As measured, bulk Bi2Se3 (trigonal layered, R-3m) has a band gap of 0.2 eV (optical measurement). With HSE06 hybrid DFT, we obtain for the (0001) surface plane of bismuth(III) selenide (Bi2Se3) [#167] (thickness t = 6.5 Å) a calculated direct gap E_g,dir of 1.493 eV. Calculations on the (100) surface of CaPtH4 [Immm] (3.9 Å film) with r2SCAN meta-GGA yield a calculated direct gap E_g,dir of 3.101 eV. With DFT (PBEsol), we obtain for the (10-10) surface plane of Cd2 Mg1 S6 Zn3 [#157] (thickness t = 5.9 Å) a calculated direct gap E_g,dir of 2.548 eV. Calculations on the (11-20) surface plane of Al4 N3 P1 [#156] (thickness t = 8.2 Å) with optB88-vdW yield a calculated direct gap E_g,dir of 1.123 eV. With HSEsol, we obtain for GaAl3BAs5 [Imm2] a calculated direct gap E_g,dir of 1.422 eV. With r2SCAN+D4, we obtain for a free-standing 2D crystal of lanthanum triiodide (LaI3) [#63] (3 layers thick) a calculated direct gap E_g,dir of 2.336 eV. Calculations on RbBiF6 [R-3] with DFT-LDA yield a calculated direct gap E_g,dir of 3.271 eV. Calculations on the (001) surface of In2HfCl2Br4 [C2/m] (17.9 Å film) with vdW-DF-cx yield a calculated direct gap E_g,dir of 2.954 eV. Calculations on the (010) surface of CeCoC2 [Cc] (5.2 Å film) with HSE06 hybrid DFT yield a calculated direct gap E_g,dir of 0.672 eV. Calculations on the (010) surface plane of Ga2 S2 Te1 [#9] (thickness t = 13.9 Å) with r2SCAN+D4 yield a calculated direct gap E_g,dir of 1.315 eV. With HSE06+D3, we obtain for a free-standing 2D crystal of Br1 Cl1 O2 Sc2 [#25] (2 layers thick) a calculated direct gap E_g,dir of 4.925 eV and a m_h* (harmonic average over directions) of 1.062 m_0. With HSE06 hybrid DFT, we obtain for Cs1 F6 Li1 Ti1 [#149] a calculated direct gap E_g,dir of 7.062 eV. With optB88-vdW, we obtain for the (110) surface plane of S4 Sn1 Zr1 [#74] (thickness t = 5.1 Å) a calculated direct gap E_g,dir of 0.952 eV. Calculations on a free-standing 2D crystal of Cd1 I6 Sn2 [#12] (2 layers thick) with HSE12s yield a calculated direct gap E_g,dir of 2.733 eV. With MS-PBEl, we obtain for the (100) surface plane of ordered PdSe0.5S1.5 [#4] (thickness t = 11.5 Å) a calculated direct gap E_g,dir of 0.611 eV. With HISS, we obtain for the (100) surface plane of Al1 B5 N6 [#5] (thickness t = 7.9 Å) a calculated direct gap E_g,dir of 4.292 eV. Calculations on a slab cut parallel to the (11-20) plane of Al1 P1 S1 Zn1 (film thickness ~13 Å, plane indexed on the ordered lattice, As replacing the outermost P atoms) with HSE06 hybrid DFT yield a calculated direct gap E_g,dir of 2.799 eV. Calculations on the (100) surface plane of Hg1 P2 [#33] (thickness t = 9.8 Å) with r2SCAN meta-GGA yield a calculated direct gap E_g,dir of 1.691 eV. With r2SCAN meta-GGA, we obtain for the (010) surface plane of Cu1 Ga1 S1 Te1 [#9] (thickness t = 12.0 Å) a calculated direct gap E_g,dir of 1.464 eV. With rVV10, we obtain for a sheet of InSe2 [C2/m] (3 layers) (remark: doubtful: the gap is so narrow that the bands may be crossed or inverted) a calculated direct gap E_g,dir of 0.419 eV. Calculations on the (001) surface plane of lanthanum diselenide (LaSe2) [#14] (thickness t = 4.2 Å) with HISS+SOC yield a calculated direct gap E_g,dir of 3.441 eV. Calculations on the (11-20) surface plane of H6 Ni1 Sr1 [#166] (thickness t = 11.6 Å) with HSEsol+SOC yield a calculated direct gap E_g,dir of 2.810 eV. Measurements on bulk GaAs0.5Sb0.5 (alloy, F-43m) find a band gap of 0.81 eV. Calculations on the (110) surface plane of ordered GaAs0.5Sb0.5 [#31] (thickness t = 8.1 Å) with EV93 yield a calculated direct gap E_g,dir of 0.910 eV. Calculations on the (11-20) surface plane of ordered Cd0.8Hg0.2Se [#160] (thickness t = 4.3 Å) with HSE06 hybrid DFT yield a calculated direct gap E_g,dir of 2.540 eV.